Computed values

At the r2SCAN level, Cs3AuGe4 (Pmmn) (-1.5% uniaxial strain along [010]) shows a V/N of 36.4 Å^3/atom. Experimentally, unstrained Cs3AuGe4 (Pmmn) has a volume of 35.69 Å³/atom (diffraction).